tetragonal GaAgTe2 in I-42d was studied in r2SCAN meta-GGA, where its energy of formation equals -0.34 eV/atom. Experiment gives it a formation enthalpy of -119.6 kJ/mol (298 K, EMF).
tetragonal Mg4CdSSe4 in I-4m2 was studied in r2SCAN meta-GGA, where its density equals 3.559 g/cm³, its mean distance to the nearest neighbour equals 2.550 Å, its lattice constant a equals 4.200 Å, its lattice constant c equals 29.50 Å and its mean distance from the Mg site to its 4 nearest neighbours equals 2.548 Å.
trigonal Pd2Pt in P-3m1 was studied in HSE06 hybrid DFT, where its volume equals 14.9 Å³/atom.
Pb4CdSTe4 in R3m was studied in SOGGA, where its calculated smallest direct gap equals 0.508 eV.
Within DD-PBE0, ZnAl2Te4 in P-42m is found to have a calculated smallest direct gap of 2.228 eV.
trigonal Al2Ga4As5Sb in P3m1 was studied in DFT (PBEsol), where its volume equals 23.7 Å³/atom.
monoclinic Nb2Zr2CN in P2/m was studied in SevenNet-0 (machine-learned potential), where its lowest optical phonon at the zone centre (negative if imaginary) equals 128.3 cm⁻¹.
tetragonal ReRb2CsO4 in I-4 (biaxial ε∥ = +1.6%, (001) plane) was studied in r2SCAN meta-GGA, where its calculated smallest direct gap equals 2.490 eV.
orthorhombic RuV5 in Cmmm was studied in TPSS, where its calculated band gap equals 0.00 eV.
Within r2SCAN meta-GGA, cubic InAg2Ti in F-43m (at the lattice parameters of ZrAg2In) is found to have a mean distance to the nearest neighbour of 2.936 Å and a mean distance from the Ti site to its 8 nearest neighbours of 2.936 Å.
rhombohedral Zn3Hg2S2Te3 in R3m was studied in r2SCAN meta-GGA, where its lowest optical phonon at the zone centre (negative if imaginary) equals 17.29 cm⁻¹.
Within DFT (PBEsol), triclinic Rb2As2Cl3F5 in P1 is found to have a static permittivity of 7.2.
Within rVV10, rhombohedral ordered In0.5Ga0.5S in R3m (-0.5% strain applied along the [0001] axis) is found to have a calculated band gap of 0.56 eV.
Within DFT (PBEsol), hexagonal AlCuCa in P-6m2 is found to have a density of states within about 0.2 eV of the Fermi level of 0.634 states/eV per atom, a mean Fermi velocity of 6.165 10⁵ m/s, a shear modulus (Hill average) of 22.20 GPa, a Young's modulus (Hill average) of 58.22 GPa, a Drude plasma energy (mean over directions) of 6.181 eV and a Drude plasma energy (in the basal plane) of 6.354 eV.
tetragonal Rh2LaSi2N in I4/mmm (biaxial ε∥ = +4.5%, (100) plane) was studied in HISS, where its lowest optical phonon at the zone centre (negative if imaginary) equals 93.92 cm⁻¹.
defect stannite Ga2ZnSe4 was studied in TASK, where its calculated band gap equals 2.35 eV. When Ga2ZnSe4 (I-42m) is measured, the band gap is 2.44 eV (defective stannite, single crystal, 0 K, temperature-dependent optical absorption).
Within HSE06 hybrid DFT, rhombohedral TlAgSe2 in R-3m (biaxial ε∥ = -1.2%, (11-20) plane) (remark: doubtful: the cells may differ in a second way, such as a distortion that only some of them made, so their differences needn't come from the stated change) is found to have a volume of 23.5 Å³/atom. Experiment gives unstrained TlAgSe2 (P-31m) a volume of 28.01 Å³/atom (diffraction).
tetragonal Co2MgP2 in I4/mmm was studied in r2SCAN meta-GGA, where its lowest optical phonon at the zone centre (negative if imaginary) equals 177.4 cm⁻¹.
Within r2SCAN+rVV10, tetragonal PdNi2Ge in P4/mmm is found to have an energy of formation of -0.24 eV/atom.
Within sX-LDA, monoclinic Al3InN3Sb in Pm is found to have a calculated band gap of 0.00 eV.
monoclinic InNaK2I4 in P2/m was studied in AM05, where its calculated band gap equals 2.81 eV.
ZnTa2Se6 in P42/mnm was studied in OFR2, where its density of states within about 0.4 eV of the Fermi level equals 0.313 states/eV per atom.
Within HSE06 hybrid DFT, tetragonal Ag4PtPd4 in I4/mmm (-2% strain applied along the [001] axis) is found to have a volume of 16.0 Å³/atom.
MgTiGa2 in P4/mmm was studied in HSE03, where its lowest optical phonon at the zone centre (negative if imaginary) equals 150.0 cm⁻¹.
orthorhombic V2WC3 in Amm2 was studied in DFT (PBEsol), where its volume equals 9.5 Å³/atom.
Within rVV10, TiSnPtSe6 in P312 (remark: doubtful: it relaxed to a cell whose proportions differ from the given one's by over 8%; without LO-TO splitting) is found to have a top optical phonon of 212 cm-1.
trigonal CsGeSbI6 in P312 was studied in HSE06+BSE, where its binding energy of the lowest direct exciton equals 0.792 eV and its energy of the lowest bright exciton equals 2.426 eV.
monoclinic SnBePAs in Cc was studied in TASK, where its hole mass (harmonic mean over directions) equals 0.228 m_e.
Within PET-OMAD-S (machine-learned potential), cubic AgY2Si in Fm-3m is found to have an energy of formation of -0.53 eV/atom.
rhombohedral ScCdSbTe in R3m was studied in r2SCAN meta-GGA, where its lowest optical phonon at the zone centre (negative if imaginary) equals 28.60 cm⁻¹.
chalcopyrite InLiS2 was studied in r2SCAN meta-GGA, where its static permittivity equals 7.6.
monoclinic YLaSe4 in C2/m was studied in MS1 (remark: doubtful), where its hole mass (harmonic mean over directions) equals 0.983 m_e.